Calculated properties

γ-Ca2SiO4 [Pnma] by PBEsol -> ΔEf -3.2 eV atom⁻¹; vs observed: formation enthalpy = -2316.5 kJ/mol (Ca-olivine, 298.15 K)
NiTiZr2Si4 [Pm, monoclinic], -3% uniaxial strain along [010] by PET-OMat-S (machine-learned potential) -> atomic volume 15 A^3/atom
cubic perovskite AlLaO3, +3% uniaxial strain along [110] by CHGNet 0.3.0+D3(BJ) (machine-learned potential) -> atomic volume 11 A^3/atom; vs observed: unstrained AlLaO3 (Pm-3m): volume = 11.08 Å³/atom (diffraction)
Al2VP3O12 [C2, monoclinic] by r2SCAN -> max. atomic spin moment ms 1.830 μB
SnZnS2 [Cm] by LDA -> harmonic average of the effective mass of holes over crystal directions 0.321 m_e
SnFe4Zr2C [P4/mmm, tetragonal] by PBE (remark: doubtful: the average over energy may be far from the value at the Fermi level itself, and can even change the other way) -> electronic DOS in a window of about ±0.2 eV centered on the Fermi energy 0.243 states/eV per atom
Al4PSb3 [Amm2], on the lattice of Ga4PSb3 by PBE -> average nearest-neighbour interatomic distance 2.549 Å, average Al-site bond length (4 nearest neighbors) 2.621 Å
MgCdZn2Te4 [Cm], +1.5% biaxial strain in the (001) plane by r2SCAN -> E(ε) − E(0) 2.616 meV per atom, average of the two in-plane principal stresses (tension taken as positive) 0.917 GPa
Ga8Te3Se3S2 [Pm, monoclinic], +2.25% shear strain between [100] and [010] by PBE+D3 -> harmonic average of the effective mass of holes over crystal directions 0.223 m_e
Lu2GaScO6 [P-6m2] by LDA -> atomic volume 12 A^3/atom
Bi6Nb5Ta [Cm, monoclinic] by PET-MAD-S 1.6 (machine-learned potential) -> frequency of the lowest Γ-point optical mode (negative values denote imaginary frequencies) 56.16 1/cm
CuPtWTi [P4mm, tetragonal] by PBEsol -> density 14.09 g/cm3, average nearest-neighbour interatomic distance 2.615 Å, unit-cell parameter a 3.162 Å, unit cell dimension c 5.781 Å, average Pt-site bond length (14 nearest neighbors) 2.828 Å